DFT results

[vdW-DF-cx] rhombohedral Cs₂FBr (space group R-3m, rhombohedral), same cell size and shape as Cs₂FCl (remark: without LO-TO splitting): highest optical phonon frequency at Γ = 175 cm⁻¹
[PET-OMat-S (machine-learned potential)] rock-salt tantalum carbide, -3% isotropic strain within the (001) plane (remark: without LO-TO splitting): highest optical phonon frequency at Γ = 615 cm⁻¹
[SevenNet-l3i5 (machine-learned potential)] cubic MnNiSb (manganese nickel antimonide) (space group F-43m, cubic), same cell size and shape as MnPtSb (remark: without LO-TO splitting): highest optical phonon frequency at Γ = 117 cm⁻¹
[LDA] tetragonal SiS2 (space group I-42d), -0.75% biaxial strain in the (001) plane (remark: without LO-TO splitting): highest optical phonon frequency at Γ = 545 cm⁻¹; vs lab value: unstrained SiS2 (bulk chain structure of edge-sharing tetrahedra, Ibam): highest zone-centre phonon 630 cm⁻¹ (Raman)
[PET-MAD-S 1.6 (machine-learned potential)] orthorhombic ZrNbSiGe (space group Pmm2, orthorhombic) (remark: without LO-TO splitting): highest optical phonon frequency at Γ = 358 cm⁻¹
[MACE-MPA-0 (machine-learned potential)] Au2SrSnO4 (space group P-3m1) (remark: without LO-TO splitting): highest optical phonon frequency at Γ = 611 cm⁻¹
[r²SCAN] bixbyite lanthanum oxide, +1.6% isotropic strain within the (111) plane (remark: without LO-TO splitting): highest optical phonon frequency at Γ = 509 cm⁻¹; vs lab value: unstrained La2O3 (P-3m1): highest zone-centre phonon 408 cm⁻¹ (single crystal, Raman spectroscopy)
[TPSS] rock-salt cadmium oxide, P = 3 GPa (remark: without LO-TO splitting): highest optical phonon frequency at Γ = 279 cm⁻¹; vs lab value: CdO (rocksalt, Fm-3m) at ambient pressure: highest zone-centre phonon 262 cm⁻¹ (infrared measurements)
[SevenNet-l3i5 (machine-learned potential)] tetragonal Pb₃HfTi₂O₉ (lead hafnium titanium oxide) (space group P4mm, tetragonal) (remark: without LO-TO splitting): highest optical phonon frequency at Γ = 871 cm⁻¹
[GGA-PBE] tetragonal ordered Cd₀.₅Zn₀.₅Te (space group P-4m2, tetragonal), -3% isotropic strain within the (001) plane (remark: without LO-TO splitting): highest optical phonon frequency at Γ = 173 cm⁻¹
[GGA-PBE] WC-type zirconium monotelluride, +1.5% isotropic strain within the (0001) plane (remark: without LO-TO splitting): highest optical phonon frequency at Γ = 198 cm⁻¹
[GGA-PBEsol] tetragonal ordered Ga₀.₂Sc₀.₈N (space group I4/m, tetragonal) (remark: without LO-TO splitting): highest optical phonon frequency at Γ = 570 cm⁻¹
[MACE-MPA-0 (machine-learned potential)] SrAl2SnO6 (space group P4/mmm) (remark: without LO-TO splitting): highest optical phonon frequency at Γ = 710 cm⁻¹
[GGA-PBEsol] CaCuP (space group P63/mmc), -3% uniaxial strain along [0001] (remark: without LO-TO splitting): highest optical phonon frequency at Γ = 310 cm⁻¹
[PET-MAD-S 1.6 (machine-learned potential)] Ga3PAs2 (space group P3m1), +1.5% biaxial strain in the (0001) plane (remark: without LO-TO splitting): highest optical phonon frequency at Γ = 346 cm⁻¹
[MACE-MPA-0 (machine-learned potential)] tetragonal TiNbC₂ (titanium niobium carbide) (space group P4/mmm, tetragonal), P = 3 GPa (remark: without LO-TO splitting): highest optical phonon frequency at Γ = 578 cm⁻¹
[GGA-PBEsol] cubic Li-Ir-Zn compound LiIrZn₂ (space group Fm-3m, cubic) (remark: without LO-TO splitting): highest optical phonon frequency at Γ = 391 cm⁻¹
[MACE-MPA-0 (machine-learned potential)] LiAgS (space group F-43m) (remark: without LO-TO splitting): highest optical phonon frequency at Γ = 232 cm⁻¹
[GGA-PBE] MgSi3 (space group P-6m2) (remark: without LO-TO splitting): highest optical phonon frequency at Γ = 324 cm⁻¹
[GFN1-xTB (tight binding)] tetragonal CdPb₄Se₅ (cadmium lead selenide) (space group I-4m2, tetragonal) (remark: without LO-TO splitting): highest optical phonon frequency at Γ = 184 cm⁻¹
[r²SCAN] cubic copper(II) sulfide (space group F-43m, cubic) (remark: without LO-TO splitting): highest optical phonon frequency at Γ = 274 cm⁻¹; vs lab value: CuS (hexagonal, P63/mmc): highest zone-centre phonon 474 cm⁻¹ (film, Raman spectroscopy)
[GGA-PBE] cubic GaY₃N₄ (gallium yttrium nitride) (space group P-43m, cubic) (remark: without LO-TO splitting): highest optical phonon frequency at Γ = 563 cm⁻¹
[PET-OMAD-S (machine-learned potential)] wurtzite SiGe (space group P63mc), -4.5% uniaxial strain along [11-20], other dimensions held (remark: without LO-TO splitting): highest optical phonon frequency at Γ = 421 cm⁻¹; vs lab value: Si0.5Ge0.5 (diamond-type random alloy, Fd-3m): highest zone-centre phonon 490 cm⁻¹ (film, 300 K, Raman scattering)
[r²SCAN+D3(BJ)] cubic indium arsenide (space group F-43m, cubic), -1.6% isotropic strain within the (001) plane (remark: without LO-TO splitting): highest optical phonon frequency at Γ = 220 cm⁻¹; vs lab value: unstrained InAs (F-43m): highest zone-centre phonon 221.8 cm⁻¹ (polycrystal, 295 K, micro-Raman)